Calculated properties

PBEsol predicts that InGaAlAs3(010) in Cm (8.2 Å thick film) has a valence band maximum below the vacuum level of 5.1 eV.
PBE gives Al_Si in silicon(IV) oxide in R32 (substituted fraction x = 1/9) a substitution energy E_sub of 2.4 eV.
PBEsol gives In_Ga^0 in In3GaP4 in P1 (32 atoms/cell) a calculated largest gap near EF of 0.729 eV and a calculated gap between the highest occupied and lowest unoccupied levels of 0.729 eV. In the lab, In0.75Ga0.25P (P63mc) shows a band gap of 1.6 eV (nanostructure, 10 K, photoluminescence assigned to band-to-band emission).
RPBE predicts that Pb5SSe2Te2(11-20) in R3m (8.8 Å thick film) has a calculated minimum direct band gap of 1.154 eV.